First-principles data

crystal  symmetry  system  measured  theory  remark  result
wurtzite CdTe  P63mc  -  CdTe (P63mc): band gap 1.47 eV (film, UV-Vis absorption)  GLLB-SC  -  computed smallest direct gap 1.378 eV
K4HClBr2  P2/m  -  -  DFT (r2SCAN)  -  elastic Debye temperature 207.9 K
Sn2SeSO10  C2  under 6 GPa  -  DFT (r2SCAN)  -  volume 13 Å³ per atom
Ca4Zr3TiO12  P4/mmm  under 2 GPa  -  hybrid DFT (HSE06)  -  computed smallest direct gap 3.599 eV
C4H6O2S2  P-1  at 3 GPa  -  DD-r2SCANH  -  computed band gap 5.0 eV
Al2SeSCl2  Pm  +1.2% uniaxial strain along [010]  -  HSE06+D3  -  volume 26 Å³ per atom
RuIr6Ni  P4/mmm  -  -  DFT (PBEsol)  -  computed band gap 0.0 eV
ordered PbS0.5Te0.5  I-42d  -  -  hybrid DFT (HSE06)  -  computed band gap 1.1 eV
GeSb2S4  R3m  -0.8% biaxial strain parallel to (0001)  -  DFT (r2SCAN)  -  computed band gap 0.2 eV
Rb2CsRuF6  Fm-3m  -  -  SevenNet-l3i5 (machine-learned potential)  -  lowest optical phonon at the zone centre (negative if imaginary) -82.60 cm⁻¹
Ge3In2Te6  R-3m  same cell size and shape as Ge3Bi2Te6  -  r2SCAN+rVV10  -  mean distance to the nearest neighbour 2.951 Å; mean distance from the In site to its 6 nearest neighbours 3.040 Å
Pb7SnS8  Fm-3m  -  -  MACE-MPA-0 (machine-learned potential)  without LO-TO splitting  highest zone-center phonon frequency 223 cm⁻¹
K4HgP2  R-3m  (11-20) plane strained biaxially by +1%, remaining dimensions unchanged  -  DFT (r2SCAN)  -  mean electron effective mass 0.31 electron masses
Zr2CoGe  P21/m  -  -  PET-OMat-S (machine-learned potential)  -  shear modulus (Hill average) 50.07 GPa; Young's modulus (Hill average) 133.1 GPa; Poisson's ratio (Hill average) 0.329; longitudinal speed of sound in a polycrystal 5.198 km/s; transverse speed of sound in a polycrystal 2.624 km/s; elastic Debye temperature 334.7 K
Ne  Fm-3m  -  Ne (solid, Fm-3m): electron mass 0.5 m_e (from Wannier series of CH3I impurity, impurity exciton spectra)  mTASK  -  mean electron effective mass 0.77 electron masses
MgAg2SnSe4  I-4  -  -  DFT (r2SCAN)  -  lattice constant a 6.106 Å; lattice constant c 11.76 Å; density 5.109 g/cm³; mean distance to the nearest neighbour 2.584 Å
HgSnS2  Amm2  -  -  hybrid DFT (HSE06)  -  computed band gap 0.0 eV
ordered GaSb0.5P0.5  Pmc21  same cell size and shape as Ga2AsP  -  GAM  -  bulk modulus 93 GPa
Co4RhNi  P-6m2  -  -  hybrid DFT (HSE06)  -  density of states within about 0.2 eV of the Fermi level 0.247 states/eV per atom; spin polarisation near the Fermi level 7.69 %; largest spin moment on one atom 2.260 μB
HfCuGa2  Cmcm  under 2 GPa  -  DFT (r2SCAN)  -  lattice constant a 3.962 Å; lattice constant b 9.833 Å; lattice constant c 6.328 Å; density 10.28 g/cm³; mean distance to the nearest neighbour 2.571 Å; shortest distance from Ga to its first shell of neighbours 2.495 Å
W3VCrN5  R3m  under 4.5 GPa  -  PBEsol+DMFT  not the ground state  computed band gap 0.0 eV
Sc5Sb4Se  I4/m  +1.5% uniaxial strain along [100]  -  PET-OMAD-S (machine-learned potential)  -  energy relative to the unstrained cell 1.859 meV/atom; uniaxial stress, positive in tension 1.692 GPa
ordered Ti0.25Zr0.75O2  P-4m2  same cell size and shape as HfZr3O8  -  DFT (LDA)  -  computed band gap 2.1 eV
MnCo3Al2  P-3m1  -  -  OFR2  -  net magnetic moment 0.7 μB per atom
FeNi5  Pmmm  [001], [010] shear strain component = +2.25%  -  DFT (PBEsol)  -  mean distance to the nearest neighbour 2.437 Å; shortest distance from Fe to its first shell of neighbours 2.442 Å; longest distance from Fe to its first shell of neighbours 2.481 Å
HfCuSi2  P4/nmm  -  a = 3.732, c = 8.99 Å (AsCuSiZr type, X-ray diffraction)  DFT (r2SCAN)  -  lattice constant a 3.666 Å; lattice constant c 8.961 Å; density 8.223 g/cm³; mean distance to the nearest neighbour 2.524 Å
Sc2TaNbO8  Pnc2  under 4 GPa  -  hybrid DFT (HSE06)  -  computed smallest direct gap 4.681 eV
TaNb5C6  R32  (0001) plane strained biaxially by -1.5%, remaining dimensions unchanged  -  DFT (LDA)  -  density of states within about 0.4 eV of the Fermi level 0.416 states/eV per atom
AgRhSi2  P21/m  -  -  vdW-DF-cx  doubtful: it includes the strain energy of another functional's geometry  formation energy -0.2 eV per atom
1T-HfS2  -  +1% [0001] uniaxial strain  -  DFT (r2SCAN)  -  hole mass (harmonic mean over directions) 0.354 m_e
MnFeCo2Ni  Fmm2  -  -  DFT (r2SCAN)  -  computed band gap 0.0 eV
beta-V2O5  P21/m  +1% [010] uniaxial strain  unstrained V2O5 (Pmmn): volume 12.80 Å³/atom (292 K, diffraction)  rev-vdW-DF2  -  volume 12 Å³ per atom